Calculated properties

Q: What does optB86b-vdW give for orthorhombic Ag3Zr6TiHf2 (Cmmm) (remark: doubtful: it includes the strain energy of another functional's geometry)?
A: The energy of mixing from HfZr2Ag and TiZr2Ag in the P4/mmm structure is 5.204 meV/atom.

Task: estimate the DFT-HSE06 result for trigonal RhAgK2H6 (P-3m1) (in the unit cell of Rb2AgRhH6).
Answer: mean distance to the nearest neighbour 1.959 Å and mean distance from the K site to its 9 nearest neighbours 2.977 Å

Q: What does DFT-r2SCAN give for Cu2NiSiO4 (P2/m)?
A: The lowest optical phonon at the zone centre (negative if imaginary) is 89.58 cm⁻¹.

Task: estimate the optB88-vdW result for rhombohedral lanthanum dibromide (LaBr2) (R3m).
Answer: volume 33.6 Å³/atom
When LaBr2 (P63/mmc) is measured, the volume is 33.71 Å³/atom (diffraction).